First-principles data

At the optB88-vdW level, Ir2S3 (Pbcn, no. 60) shows a lattice parameter along the a axis of 8.563 Å, a cell parameter along the b axis of 6.080 Å and a c-axis lattice parameter of 6.218 Å.
At the vdW-DF2 level, K3SmGa3B12S12I (P6322) shows a lattice parameter along the a axis of 13.073 Å and a c-axis lattice parameter of 9.562 Å. When K3SmGa3B12S12I (P6322) is measured, a = 12.921, c = 9.318 Å (293 K, diffraction).
According to revPBE, CsCl-type TlBr (Pm-3m, no. 221) has a lattice parameter along the a axis of 4.159 Å. Measurements on TlBr (Pm-3m) find a = 3.97 Å (CsCl type, 298 K).
According to r²SCAN+rVV10, BaCuSF (P4/nmm) has a lattice parameter along the a axis of 4.070 Å and a c-axis lattice parameter of 9.013 Å. Measurements on it find a = 4.123, c = 9.033 Å.
At the r²SCAN-L level, IrSe2 (Pnma, no. 62) shows a lattice parameter along the a axis of 21.300 Å, a cell parameter along the b axis of 3.781 Å and a c-axis lattice parameter of 6.019 Å. Measurements on it find a = 20.94, b = 3.74, c = 5.93 Å (diffraction, on the paper's own axes).
At the revPBE level, Sr2YbNbO6 (P21/c, no. 14) shows a lattice parameter along the a axis of 5.868 Å, a cell parameter along the b axis of 5.926 Å, a c-axis lattice parameter of 10.161 Å and a β of 125.05 degrees. Experimentally, it has a = 5.79, b = 5.817 Å (295 K, neutron powder diffraction, on the paper's own axes).
According to DFT (LDA), Na7Co2O6 (C2/c, no. 15) has a lattice parameter along the a axis of 14.381 Å, a cell parameter along the b axis of 5.579 Å, a c-axis lattice parameter of 10.276 Å and a β of 105.60 degrees.
According to r²SCAN+D4, K2PdSe10 (Pbam) has a lattice parameter along the a axis of 8.370 Å, a cell parameter along the b axis of 16.554 Å and a c-axis lattice parameter of 11.052 Å.